Calculated properties

NOF in P212121
functional: CCSD(T) on pairs of molecules (with Hartree-Fock, MP2 and D4 for the rest)
coupled-cluster CCSD(T) lattice energy E_latt: 33.5 kJ mol⁻¹

VDy2O5 in No. 14
functional: r2SCAN+U
incompressibility: 121 GPa

orthorhombic ScGdO3
functional: HSE06 hybrid DFT
E_form: -3.64 eV atom⁻¹

ZrSb in No. 198, (210) face
functional: r2SCAN+rVV10
E_vac − E_F: 4.32 eV

Sn2La2O7 in No. 2
functional: r2SCAN meta-GGA
incompressibility: 73 GPa
observed: Sn2La2O7 (Fd-3m): bulk modulus = 190 GPa (polycrystal, ultrasonic resonance)

Ni7Mn in No. 225
functional: r2SCAN+DMFT at 600 K with a fixed double counting, paramagnetic, with an assumed rate for phonons
remark: sensitive to the assumed scattering
DMFT Seebeck coefficient at 600 K: -16.9 μV/K

CdMg3O4 in No. 31, (100) face
functional: r2SCAN meta-GGA
γ_surf: 1.37 J/m²

InZr4C3 in No. 194
functional: r2SCAN meta-GGA
modulus of rigidity: 115 GPa
Young's modulus E: 278 GPa

ilmenite CdSnO3 in R-3
functional: r2SCAN meta-GGA
magnetic moment per atom: 0.00 μB per atom

PbBAsO5 in No. 144, temperature: 300
functional: Boltzmann equation in the hybrid HSE06
direction-averaged lattice thermal conductivity κ_lat at 300 K from the HSE06 phonon BTE: 1.15 W m-1 K-1
lattice thermal conductivity along the least conductive direction at 300 K (BTE, HSE06): 0.61 W m-1 K-1
ratio of maximum to minimum directional lattice thermal conductivity at 300 K from the Boltzmann transport equation with HSE06: 3.64
average phonon broadening relative to mode frequency at 300 K from the BTE with the HSE06 hybrid functional: 5.81 %
wave-like tunneling fraction of κ_L at 300 K from the Boltzmann transport equation with HSE06: 39.04 %

Ba4P2O in P21/c
functional: r2SCAN, from the elastic constants
longitudinal elastic wave velocity of the polycrystalline aggregate: 3.82 km s⁻¹
S-wave velocity V_S of the polycrystalline aggregate: 2.09 km s⁻¹
Debye characteristic temperature from elastic data: 218 K

PtLa2O4 in No. 139
functional: r2SCAN+rVV10
modulus of rigidity: 69 GPa
Young's modulus E: 178 GPa